Crystal	Space group	Case	Functional	Remark	Result	experiment
MoSe6TiV2	R3	-	DFT (PBEsol)	doubtful; without LO-TO splitting	highest zone-center phonon 287 cm⁻¹	-
BaCu2S2	I4_1/amd	-3% biaxial strain in the (001) plane	WC	-	calculated smallest direct gap 1.401 eV	unstrained BaCu2S2 (α, Pnma): band gap 2.3 eV
Cu3Pt	Cmmm	-	DFT (LDA)	without LO-TO splitting	highest zone-center phonon 274 cm⁻¹	-
MoPtRuTi	Ama2	-	DFT (r2SCAN)	-	formation energy -0.36 eV per atom	-
FNa2O2Rh	P-3m1	-	DFT (PBEsol)	doubtful	hole mass (harmonic mean over directions) 8.554 m_e	-
AsBiGa2O8	Cmmm	-	DFT (PBEsol)	doubtful: two programs disagree under PBEsol; without LO-TO splitting	highest zone-center phonon 744 cm⁻¹	-
Cu2HfTe3	P21/m	-	PET-OMat-S (machine-learned potential)	-	lowest optical phonon at the zone centre (negative if imaginary) 29.61 cm⁻¹	-
Ag2EuGaGe	I4mm	-	MACE-MPA-0 (machine-learned potential)	-	volume 21.5 Å³ per atom	-
AsBePPb	I2_12_12_1	-	DFT (PBEsol)	-	volume 21.7 Å³ per atom	-
HNaSeZn	R-3m	-	r2SCAN+D4	-	static dielectric constant 9.3	-
BaCaSnZn	F-43m	-	optB88-vdW	doubtful: the gap is so narrow that the bands may be crossed or inverted	calculated band gap 0.13 eV	-
3R-silver gallium oxide	-	+1.5% shear strain between [11-20] and [0001]	DD-PBE0	-	calculated band gap 2.14 eV	unstrained AgGaO2 (R-3m): optical gap 2.4 eV (powder, optical onset)
cubic gallium(III) arsenide	-	+2.4% uniaxial strain along [111]	PBEsol on HSE06 bands+SOC	-	electron mobility at 300 K (mean over directions) 10300 cm²/(V s); electron mobility at 300 K (along the stress) 10330 cm²/(V s); electron mobility at 300 K (across the stress, on average) 10280 cm²/(V s); hole mobility at 300 K (mean over directions) 684.0 cm²/(V s); hole mobility at 300 K (along the stress) 218.3 cm²/(V s); hole mobility at 300 K (across the stress, on average) 916.9 cm²/(V s)	unstrained GaAs (F-43m): hole mobility 400 cm²/(V s) (300 K, handbook's upper value for pure samples); unstrained GaAs (ZnS type, F-43m): electron mobility 8500 cm²/(V s)
MgTi3N	Pm-3m	-	DFT (PBEsol)	-	volume 14.3 Å³ per atom	-
CuInLaSr	F-43m	-	HSE12s	-	calculated band gap 0.00 eV	-
HfAg	Pmma	-	DFT (PBEsol)	-	bulk modulus 126 GPa	-
CuN2P	I-42d	+0.75% uniaxial strain along [110]	DFT (r2SCAN)	-	lowest optical phonon at the zone centre (negative if imaginary) 118.5 cm⁻¹; mean lattice thermal conductivity at 300 K 15.18 W/(m K); lattice thermal conductivity across the c axis at 300 K 14.39 W/(m K); lattice thermal conductivity along the c axis at 300 K 16.74 W/(m K); mean lattice thermal conductivity at 300 K with a single isotope of each element 15.23 W/(m K)	-
Pt3Au6ZnHg2	Cmm2	-1% biaxial strain in the (100) plane	DFT (r2SCAN)	-	volume 17.1 Å³ per atom	-
NbCo2	Immm	-	PET-OMat-S (machine-learned potential)	-	highest zone-centre vibration of the computed cell 282.2 cm⁻¹	-
TaVSi2P2	P4mm	-	vdW-DF3-opt1	-	density of states within about 0.2 eV of the Fermi level 0.272 states/eV per atom	-
F6SSr	C2/m	-	hybrid DFT (HSE06)	without LO-TO splitting	highest zone-center phonon 594 cm⁻¹	-
PbGeO4	I-4m2	-	DFT (PBEsol)	-	elastic constant C33 196.0 GPa; elastic constant C44 28.25 GPa; Poisson's ratio (Hill average) 0.378; longitudinal speed of sound in a polycrystal 5.039 km/s; transverse speed of sound in a polycrystal 2.231 km/s; elastic Debye temperature 316.7 K	-
ZrS2 (zirconium(IV) sulfide)	P2_1/c	-	DFT (r2SCAN)	-	formation energy -1.77 eV per atom	ZrS2 (P-3m1): formation enthalpy -135.3 kcal/mol (298 K)
IrRh2W	Cmcm	-	PET-OMat-S (machine-learned potential)	-	formation energy -0.33 eV per atom	-